Computed values

r2SCAN gives MgPb3Sn2Te6 (space group C2/m) a formation energy per atom of -0.5 eV per atom. r²SCAN+D3(BJ) gives PtPdTe3S (space group P3m1) a B0 of 63 GPa. r2SCAN gives MgRhN (space group P4_2/mmc) an electronic DOS in a window of about ±0.4 eV centered on the Fermi energy of 0.350 states/eV per atom. rigid-ion Morse (force field) predicts that SrZnO2 (space group Cmcm) (remark: doubtful: the cell is unstable against strain in DFT) has a modulus of rigidity (Hill average) of 30.76 GPa, a VRH-averaged elastic modulus E of 83.50 GPa, a Voigt-Reuss-Hill Poisson ratio ν_VRH of 0.357, a longitudinal wave speed cL in a polycrystal of 5.015 km/s, a S-wave velocity of the polycrystalline material of 2.364 km/s and a Debye temperature ΘD from the average sound velocity of 329.0 K. MACE-MPA-0 (machine-learned potential) predicts that IrCu2Ga (space group P4/mmm) has a modulus of rigidity (Hill average) of 57.44 GPa, a VRH-averaged elastic modulus E of 156.1 GPa, a single-crystal elastic constant C11 of 230.2 GPa, a single-crystal elastic constant C12 of 194.4 GPa, a single-crystal elastic constant C13 of 144.0 GPa and a single-crystal elastic constant C33 of 240.1 GPa. r²SCAN+SOC predicts that Cs2HgBr (space group Cmcm) has a formation energy per atom of -1.2 eV per atom. r2SCAN gives CoSi2 (space group P4/mmm) (remark: without LO-TO splitting) a top zone-centre optical mode of 517 cm⁻¹. BEEF-vdW gives MoCuNi2 (space group I-4m2) an electronic DOS in a window of about ±0.2 eV centered on the Fermi energy of 1.130 states/eV per atom and an average Fermi velocity of 2.092 10⁵ m/s. PET-OMAD-S (machine-learned potential) predicts that NaBSiS4 (space group I-4) has a single-crystal elastic constant C44 of 15.17 GPa, a Voigt-Reuss-Hill Poisson ratio ν_VRH of 0.333, a longitudinal wave speed cL in a polycrystal of 5.367 km/s, a S-wave velocity of the polycrystalline material of 2.684 km/s and a Debye temperature ΘD from the average sound velocity of 330.4 K. r2SCAN gives Na2CdSnTe4 (space group I-4) a softest optical mode frequency at q = 0 (negative if unstable) of 29.04 cm⁻¹, an ε∞ (isotropic average) of 5.751 and a zero-frequency electronic refractive index (directional average) of 2.398. PBEsol gives Ta2MoW5 (space group P-4m2) a B0 of 290 GPa. PBEsol predicts that CdS (space group R3m) (remark: without LO-TO splitting) has a top zone-centre optical mode of 296 cm⁻¹. Experimentally, CdS (F-43m) has a highest zone-centre phonon of 246 cm⁻¹ (film, 4.1 nm, 100 K, in situ resonant Raman). r2SCAN gives AlB3Sb2As2 (space group Cm) a unit-cell parameter a of 12.28 angstrom, a cell length b of 3.675 angstrom, a length of lattice vector c of 6.558 angstrom, a ρ of 5.154 g/cm3, a mean NN distance of 2.197 angstrom and a β angle of the conventional unit cell of 99.64 deg. HSE06@PBE gives cubic CsCdCl3 (+3% biaxial strain in the (001) plane) a calculated band-gap energy of 2.8 eV. Experimentally, unstrained CsCdCl3 (P63/mmc) has an optical gap of 4.75 eV (optical absorption). LMBJ gives Mg2S3O (space group P2_1) a harmonic mean of the directional hole effective masses of 1.367 m₀. PBEsol gives Ti3WAl4 (space group C2) a B0 of 138 GPa. PBEsol+DMFT predicts that L12 Fe3Pt (space group Pm-3m) (-1.2% biaxial strain in the (110) plane) has a calculated band-gap energy of 0.0 eV. r²SCAN+SOC predicts that Cd3Hg2Se5 (space group I-4m2) has a volume of 29 Å³/atom. LDA predicts that Nb2V2Au3 (space group P3m1) (remark: not the ground state) has an electronic DOS in a window of about ±0.4 eV centered on the Fermi energy of 1.149 states/eV per atom, a spin polarization ratio near the Fermi energy of 6.44 % and a maximum atom-resolved spin moment of 1.491 Bohr magnetons. PBEsol predicts that BaPbSe2 (space group P4/mmm) has a calculated band-gap energy of 1.0 eV. optB86b-vdW gives RuCo3 (space group R-3m) a magnetization M of 1.1 μ_B/atom. r2SCAN predicts that AlScIn2N4 (space group Cm) has an average distance from the Al site to its 6 nearest neighbors of 2.144 angstrom. HSE06 predicts that InAlB2N4 (space group Pm) (-1.5% uniaxial strain along [001]) has a calculated band-gap energy of 3.6 eV. PET-OMAD-S (machine-learned potential) predicts that BaPdCuGa (space group R3m) (-3% biaxial strain in the (0001) plane) has an energy relative to the unstrained structure of 16.30 meV/atom and an avg. in-plane stress (+ = tension) of -3.801 GPa.